γ-CuBr was studied in MS0, where its volume equals 23 A^3/atom. Experimentally, it has a volume of 23.03 Å³/atom (diffraction).

Sr2InRh3O8 in R3m was studied in PBE0-1/3, where its volume equals 14 A^3/atom.

Within HSE06, V6WO12 in R-3, #148 is found to have a maximum site-projected spin moment of 1.656 Bohr magnetons.

TaMo2W3 in P4/mmm, #123 was studied in HSE06 (remark: without LO-TO splitting), where its highest-frequency Γ mode without LO–TO splitting equals 285 cm⁻¹.

Hf6TeSe3 in Amm2, #38 was studied in rVV10, where its bulk modulus B equals 57 GPa.

Within PET-OMAD-S (machine-learned potential), CdZn3Sn2O8 in R-3m, #166 is found to have a Voigt–Reuss–Hill shear modulus of 42.48 GPa, an isotropic Young's modulus in the Voigt–Reuss–Hill (VRH) scheme of 116.6 GPa, a second-order elastic constant C11 of 224.4 GPa, a second-order elastic constant C12 of 117.2 GPa, a second-order elastic constant C13 of 113.5 GPa and a second-order elastic constant C33 of 231.3 GPa.

Within LDA, IrB3 in P-6m2 is found to have a volume of 8 A^3/atom.

Within r2SCAN, Ta7Mo in Cmmm, #65 is found to have a volume of 18 A^3/atom.